compound  symmetry  system  method  remark  result  experiment
HfZr2TaS8  -  sheet  PBEsol  -  lattice parameter a 6.124 angstrom; lattice constant b 7.067 angstrom; vertical distance between the top and bottom atoms 2.999 angstrom  -
Ga2Al2SbAs3  No. 6  -  PBE  -  Hill-averaged shear modulus GH 36.80 GPa; VRH Young's modulus 91.46 GPa; Γ-point frequency of the computational cell's topmost phonon branch 343.4 cm^-1; alloy formation enthalpy from the R3m parent compounds GaAlSb2 and GaAlAs2 20.47 meV atom⁻¹; Voigt-Reuss-Hill Poisson ratio ν_VRH 0.243; empirical-model Hv 5.556 GPa  -
Ni3S2  R32  -  PBEsol  -  calculated VBM–CBM gap 0.00 eV  band gap = 0 eV (a metal, no gap)
Hf2TiNb3N6  P3m1  neutral N vacancy (site 5 of 6), 48-atom cell  r2SCAN  -  mean radial shift ⟨Δr⟩ of the defect's first neighbours (negative if inward) 0.011 angstrom; maximum host-atom displacement 0.083 angstrom  -
Tl2ScAlF8  No. 139  -  PBEsol  -  directionally averaged hole effective mass (harmonic mean) 1.466 m_e; Γ-point frequency of the computational cell's topmost phonon branch 650.5 cm^-1  -
Co2ZnGe  Fm-3m  (110) surface, 8.0 Å film  LDA  -  surface energy γ 1.73 J m-2  -
tetratantalum hafnium pentacarbide (HfTa4C5)  No. 12  N(C) (next to 6 Ta), site fraction 1/15  PBEsol  -  density of states within about 0.4 eV of the Fermi energy 0.287 states/eV per atom  -
PtNiSi2  Pmc21  neutral Pt interstitial, 32-atom cell, from the pure elements  PET-OMat-S (machine-learned potential)  -  defect formation energy 0.38 eV  -
zinc blende SiGe (110) surface  -  9.8 Å layer with hydrogen surface passivation  LAK  -  calculated VBM–CBM gap 1.67 eV  Si0.5Ge0.5 (alloy, amorphous): optical gap = 1.43 eV (film, hydrogenated a-Si,Ge:H, about 50 at.% Ge, magnetron sputtered, Tauc plot)
BaYbPBr (11-20) surface  No. 160  thickness t = 6.7 Å  PBE  4f levels left out  ionisation energy 3.14 eV  -
Ge3Si5  P3m1  neutral Ge vacancy (site 3 of 3), 32-atom cell, Ge-rich  revTPSS  doubtful: it includes the strain energy of another functional's geometry  defect formation energy 2.92 eV  -
ZrTiN2 (100) surface  No. 12  thickness t = 20.0 Å  PBE  -  E_vac − EF 2.55 eV  -
BiSb3S3Te3  No. 8  Bi(Te)^{0} (5-fold site), 30 atoms per supercell  PBE+D3(BJ)  -  calculated gap between the highest occupied and lowest unoccupied levels 0.000 eV  -
TiNbN2 (11-20) surface  No. 187  thickness t = 8.9 Å  rev-vdW-DF2  doubtful: it includes the strain energy of another functional's geometry  surface energy γ 2.97 J m-2  -
arsenic triselenide (As2Se3)  -  V(Se)^{0} (site 2 of 3) in a sheet, supercell of 30 atoms, under arsenic-rich conditions  LDA  doubtful: it includes the strain energy of another functional's geometry  defect formation energy 1.24 eV  -
GeSb2STe3  No. 160  2D form, number of layers: 1  r2SCAN+rVV10  doubtful  ionisation energy 5.37 eV  -
Mo2GaC MAX phase  -  Sn(Ga), doped with 12.5% tin, biaxially strained by +1.2% in the ordered crystal's own (0001) plane  LDA  -  density of states within about 0.4 eV of the Fermi energy 0.577 states/eV per atom  -
VMoC  I-4m2  -  PET-OMAD-S (machine-learned potential)  -  elastic tensor component C44 74.74 GPa  -
In6Al (100) surface  No. 12  thickness t = 11.7 Å  PW91  doubtful: it includes the strain energy of another functional's geometry  surface energy γ 0.32 J m-2  -
TiBr2Cl2  P2  -  PBE+D3(BJ)  doubtful  directionally averaged hole effective mass (harmonic mean) 1.555 m_e  -
3R-molybdenum disulfide  -  2D form, 3L  PBE+D3(BJ)  doubtful  CBM depth below vacuum 4.19 eV  MoS2 (P63/mmc): electron affinity = 4 eV
Sb2Te3  R-3m  sheet, 3 layers  r2SCAN  -  CBM depth below vacuum 4.29 eV  -
CsKTl2O2  No. 2  -  vdW-DF2  -  conduction-band effective mass 0.44 m_e  -
MgCdZnO3  No. 156  Cu(Zn) (site 1 of 2), with 25% copper  PBE  -  calculated gap between the highest occupied and lowest unoccupied levels 0.000 eV  -